Task: estimate the PBE result for HfZr2O6 [C2] (-3% uniaxial strain along [001], other dimensions held).
Answer: E_strained − E_unstrained 3.462 meV per atom and uniaxial normal stress (compression negative) -0.940 GPa

Task: estimate the PBEsol result for InAl2Sb3 [Cm].
Answer: m_h* (harmonic average over directions) 0.139 m₀

Task: estimate the GFN1-xTB (tight binding) result for In2GaAlP4 [R3m] (at 2 GPa).
Answer: volume per atom 23.3 Å^3/atom

Experiment gives SmO (Fm-3m) at ambient pressure a volume of 15.52 Å³/atom (diffraction).
Task: estimate the PBE result for SmO [F-43m] (at 12 GPa).
Answer: volume per atom 18.0 Å^3/atom

As measured, BN (cubic, F-43m) has a density of 3.47 g/cm³ (298 K).
Task: estimate the rev-vdW-DF2 result for BN [Fmm2].
Answer: crystallographic density D_x 2.286 g/cm^3, ⟨d_NN⟩ 1.450 Å, a-axis lattice constant 2.514 Å, unit-cell parameter b 6.597 Å, unit-cell edge length c 4.348 Å and minimum pair distance r_min around B sites 1.450 Å

Q: What does PBEsol give for CdIn2GeO6 [P-6m2] (on the lattice of CuIn2GeO6)?
A: The electronic density of states near the Fermi level (within about 0.2 eV) is 0.081 states/eV per atom.

In the lab, LiAg (Pm-3m) shows a volume of 15.90 Å³/atom (diffraction).
Q: What does PET-OMat-S (machine-learned potential) give for LiAg [P3m1]?
A: The volume per atom is 17.4 Å^3/atom.

Task: estimate the PBEsol result for CdBe2Te3 [C222].
Answer: crystallographic density D_x 6.106 g/cm^3, ⟨d_NN⟩ 2.531 Å, a-axis lattice constant 3.968 Å, unit-cell parameter b 7.458 Å, unit-cell edge length c 9.434 Å and mean distance between the beryllium site and the 4 closest atoms 2.501 Å

Q: What does PBEsol give for In3GaPSb2As [Pmm2]?
A: The largest Ga–ligand distance in the first coordination shell is 2.620 Å.

Task: estimate the PBEsol result for a nanosheet of MoReTe4.
Answer: electronic density of states near the Fermi level (within about 0.2 eV) 0.363 states/eV per atom

Q: What does PBEsol give for Ga2Al3Sb5 [Imm2] (ε_biax = -1.5% in the (100) plane)?
A: The m_h* (harmonic average over directions) is 0.135 m₀, the E_strained − E_unstrained is 4.585 meV per atom and the mean in-plane normal stress in the tension-positive convention is -1.670 GPa.

Task: estimate the PBE result for Cu3TeS3Cl [R3m] (ε_biax = -1.6% in the (0001) plane).
Answer: min. optical phonon freq. at Γ (imag. as negative) 48.63 cm⁻¹

Task: estimate the PET-OMAD-S (machine-learned potential) result for TaRu [R-3m].
Answer: formation enthalpy -0.06 eV/atom

Q: What does vdW-DF-cx give for ZrTiSi4 [C2/m] (+1.6% biaxial strain parallel to (100), zero out-of-plane strain)?
A: The electronic density of states near the Fermi level (within about 0.4 eV) is 0.284 states/eV per atom.

Task: estimate the LDA result for SrPd2Ge2 [I4/mmm].
Answer: electronic density of states near the Fermi level (within about 0.2 eV) 0.555 states/eV per atom

Q: What does r2SCAN give for CuAu-type CuInSe2 (+2% biaxial strain parallel to (001), zero out-of-plane strain)?
A: The ⟨d_NN⟩ is 2.509 Å, the shortest bond length from Se to its first coordination sphere is 2.462 Å and the largest Se–ligand distance in the first coordination shell is 2.650 Å.

Q: What does SCAN give for antiperovskite Co3SnC [Pm-3m] (spins ferromagnetic)?
A: The calculated band gap is 0.00 eV.

Task: estimate the PET-OMAD-S (machine-learned potential) result for 8H-SiC (-1% axial strain in the [1-100] direction).
Answer: E_strained − E_unstrained 1.371 meV per atom and uniaxial normal stress (compression negative) -4.316 GPa

Task: estimate the PBEsol result for LiAlH4 [P-43m] (+1.5% biaxial strain in the (110) plane, other dimensions held).
Answer: ⟨d_NN⟩ 1.674 Å, shortest bond length from Li to its first coordination sphere 1.870 Å and largest Li–ligand distance in the first coordination shell 1.870 Å

In the lab, unstrained SiO2 (P213) shows a volume of 15.29 Å³/atom (diffraction).
Q: What does PET-OMat-S+D3(BJ) (machine-learned potential) give for SiO2 [P213] (-1.2% axial strain in the [110] direction)?
A: The volume per atom is 14.2 Å^3/atom.

In the lab, unstrained ZnS (hexagonal, P63mc) shows a = 3.814, c = 6.258 Å. In the lab, unstrained ZnS (wurtzite 2H, P63mc) shows a density of 4.09 g/cm³ (X-ray density).
Task: estimate the PBE result for wurtzite ZnS [P63mc] (+2% biaxial strain in the (10-10) plane).
Answer: unit-cell edge length c 6.434 Å, crystallographic density D_x 3.908 g/cm^3, ⟨d_NN⟩ 2.365 Å, shortest bond length from Zn to its first coordination sphere 2.365 Å, largest Zn–ligand distance in the first coordination shell 2.393 Å and ε_zz (z normal to the (10-10) plane) -1.496 %

Q: What does r2SCAN give for BaTiO2S [Pm]?
A: The m_h* (harmonic average over directions) is 0.729 m₀.

Task: estimate the PET-OMAD-S (machine-learned potential) result for Mg3ZnO4 [Pm-3m] (+2.4% shear strain between [001] and [110]).
Answer: E_strained − E_unstrained 2.304 meV per atom and shear stress τ 3.237 GPa

Task: estimate the PBEsol result for CdZnSeTe [P3m1].
Answer: min. optical phonon freq. at Γ (imag. as negative) 34.60 cm⁻¹